Calculated properties

crystal & space group & method & formation enthalpy [eV/atom] & lab value \\
\hline
B2 RuAl & Pm-3m & PET-OMat-S (machine-learned potential) & -0.63 & formation enthalpy -124 kJ/mol, or -0.643 eV per atom (give or take 0.017, by direct synthesis calorimetry) \\